According to HSE06, Ga$_{5}$AlN$_{6}$ (Cmmm) has a calculated E$_{g}$^dir of 2.824 eV, a polycrystalline shear modulus in the Voigt-Reuss-Hill approximation of 173.7 GPa, an E$_{Hill}$ of 425.0 GPa, a ν (Hill average) of 0.223, an aggregate compressional wave velocity V$_{P}$ of 8.373 km/s and a v$_{t}$ (polycrystal) of 4.998 km/s.
According to HSE06, Ba$_{3}$AlN$_{3}$ (P6$_{3}$/m) has a calculated E$_{g}$^dir of 1.223 eV.
At the DD-r²SCANH level, Na$_{2}$PdF$_{6}$ (P$\bar{3}$m1) shows a calculated E$_{g}$^dir of 6.953 eV.
According to GLLB-SC, Ag$_{2}$B$_{2}$TeS$_{2}$Se (C2) has a calculated E$_{g}$^dir of 2.232 eV.
At the HSE06 level, Ba$_{2}$HfSe$_{4}$ (I4/mmm) (biaxially strained by +1.5% in the (001) plane, cell otherwise fixed) shows a calculated E$_{g}$^dir of 1.437 eV, an energy relative to the unstrained structure of 5.300 meV/atom and a ⟨σ$_{∥}$⟩ (tension positive) of 1.740 GPa.
At the HISS+SOC level, Ca$_{2}$NI (P6$_{3}$/mmc) (under 0.5 GPa pressure) shows a calculated E$_{g}$^dir of 3.840 eV.
At the mTASK level, scheelite-type SrMoO4 (I41/a) shows a calculated E$_{g}$^dir of 4.907 eV.
According to HSE06, MgIn2SnAs4 (I-42m) has a calculated E$_{g}$^dir of 0.845 eV.
According to HSE06, Y2SiMoO8 (I-4) (+2.4% biaxial strain in the (001) plane) has a calculated E$_{g}$^dir of 3.804 eV.
According to HSE06, Al$_{4}$P$_{2}$AsSb (P3m1) has a calculated E$_{g}$^dir of 1.151 eV and a m$_{h}$* (harmonic average over directions) of 0.278 mₑ.
At the DD-r²SCANH level, Au$_{2}$Tl$_{2}$I$_{3}$Br$_{5}$ (P1) shows a calculated E$_{g}$^dir of 1.585 eV.
According to CAM-B3LYP, HgZn$_{4}$SSe$_{4}$ (R3m) ((10$\bar{1}$0) biaxial strain, ε = +1%) has a calculated E$_{g}$^dir of 3.526 eV, an energy relative to the unstrained structure of 1.711 meV/atom and a ⟨σ$_{∥}$⟩ (tension positive) of 1.146 GPa.
At the DSH level, GaAlB$_{2}$N$_{4}$ (Pm) ((010) biaxial strain, ε = -1.5%) shows a calculated E$_{g}$^dir of 6.247 eV.
According to HLE17, Cu$_{4}$TiSe$_{4}$ (I$\bar{4}$2m) has a calculated E$_{g}$^dir of 1.617 eV. When Cu4TiSe4 (cubic, sulvanite-related 2x2x2 superstructure, F-43c) is measured, the smallest direct gap is 1.31 eV (powder, diffuse reflectance).
According to optB88-vdW, boron monoselenide (BSe) (R$\bar{3}$m) (with the lattice vectors of BS) has a calculated E$_{g}$^dir of 3.448 eV.
At the r2SCAN level, Sc$_{5}$C$_{3}$N (P6$_{3}$mc) shows a calculated E$_{g}$^dir of 0.223 eV.